{"compound": "hcp Hf", "space_group": "P63/mmc", "system": "-0.5% biaxial strain in the (10-10) plane", "method": "DFT-PBEsol", "N(E) within ~0.2 eV of E_F [states/eV per atom]": 0.805, "mean Fermi velocity ⟨v_F⟩ [10⁵ m/s]": 3.931, "isotropically averaged Drude plasma energy [eV]": 4.240, "directionally averaged resistivity–mean free path product [10⁻¹⁶ Ω m²]": 13.84, "strain energy [meV atom⁻¹]": 0.823, "mean in-plane stress (negative in compression) [GPa]": -1.169}
{"compound": "hexagonal Hf2Zr3NbN6", "space_group": "P-6m2, No. 187", "method": "r2SCAN+rVV10", "N(E) within ~0.4 eV of E_F [states/eV per atom]": 0.282}
{"compound": "ZrIrCuIn", "space_group": "F-43m", "method": "BEEF-vdW", "remark": "without LO-TO splitting", "top zone-centre optical mode [1/cm]": 179}
{"compound": "tetragonal AgZn2AlO4", "space_group": "I-42m, No. 121", "method": "DFT-r2SCAN", "calculated lowest direct band-gap energy E_dir [eV]": 1.208}
{"compound": "rhombohedral Lu2C3N6", "space_group": "R32, No. 155", "system": "+0.75% biaxial strain in the (10-10) plane", "method": "PET-MAD-S 1.6 (machine-learned potential)", "cell volume per atom [Å^3/atom]": 15.3, "measured": "unstrained Lu2C3N6 (R32): volume 15.16 Å³/atom (293 K, diffraction)"}
{"compound": "MgAsSe2Br", "space_group": "C2/m", "method": "mTASK", "calculated VBM–CBM gap [eV]": 1.94}
{"compound": "cubic HfZr3C", "space_group": "Pm-3m, No. 221", "method": "DFT (LDA)", "wavenumber of the lowest-lying optical phonon at the Brillouin zone centre (negative if imaginary) [1/cm]": 136.4}
{"compound": "Ti2AlN MAX phase", "system": "+2% uniaxial strain along [1-100]", "method": "HLE17", "N(E) within ~0.2 eV of E_F [states/eV per atom]": 0.534}
{"compound": "orthorhombic Ba2Mg2SeS3", "space_group": "Pmm2, No. 25", "method": "DD-r2SCANH", "calculated lowest direct band-gap energy E_dir [eV]": 3.803}
{"compound": "GaAl3N3P", "space_group": "Amm2", "method": "DFT-r2SCAN", "remark": "without LO-TO splitting", "top zone-centre optical mode [1/cm]": 604}
{"compound": "ScAuCo4", "space_group": "F-43m", "method": "DFT-PBEsol", "K_0 [GPa]": 186}
{"compound": "Ba4CaSe5", "space_group": "R-3m", "system": "+3.38% shear strain between [0001] and [1-100]", "method": "TM", "calculated lowest direct band-gap energy E_dir [eV]": 2.138}